DFT results

ZnCuPdCa (R3m) was studied in PET-OMat-S (machine-learned potential), where its V/N equals 20.0 Å³ per atom.

Within HISS, Pb6Te3Se2S (Pmm2) is found to have a V/N of 31.5 Å³ per atom.

V₂ScLaO₈ (I-4m2) was studied in PBEsol+U, where its V/N equals 13.3 Å³ per atom.

Ga₂B₃P₅ (Cm) was studied in PBEsol, where its V/N equals 14.5 Å³ per atom.

Pb₂SiGeO₆ (Fm-3m) was studied in vdW-DF3-opt2, where its V/N equals 10.9 Å³ per atom.

Within PET-MAD-S 1.6 (machine-learned potential), NbCa₂N₃ (C2/c) is found to have a V/N of 15.4 Å³ per atom.

Within PBEsol, PtPd₅FeCr (Amm2) is found to have a V/N of 14.1 Å³ per atom.

Within r²SCAN+D3(BJ), Al2InGaTe2Se2 (Pm) is found to have a V/N of 28.8 Å³ per atom.

Within r2SCAN, VSn (I4/mmm) is found to have a V/N of 19.0 Å³ per atom.

Within HSE06, GaInP₂ (Pmc2₁) is found to have a V/N of 22.9 Å³ per atom.

Within MACE-MPA-0 (machine-learned potential), W₂Sc₂C₃ (C2/m) is found to have a V/N of 13.1 Å³ per atom.

HgAg₂SiS₄ (Pmn2₁) was studied in MACE-MPA-0 (machine-learned potential), where its V/N equals 23.2 Å³ per atom.

Sr2CuSb (I4/mmm) was studied in SevenNet-l3i5+D3(BJ) (machine-learned potential), where its V/N equals 29.0 Å³ per atom.

BaSnO3 (Pnma) was studied in SevenNet-0+D3(BJ) (machine-learned potential), where its V/N equals 18.7 Å³ per atom. Experiment gives BaSnO3 (Pm-3m) a volume of 13.87 Å³/atom (diffraction).

ZrTl₂F₆ (P-3m1) was studied in HSE06, where its V/N equals 18.4 Å³ per atom.

Within r2SCAN, Ni₂V₅Ta (P-4m2) is found to have a V/N of 13.1 Å³ per atom.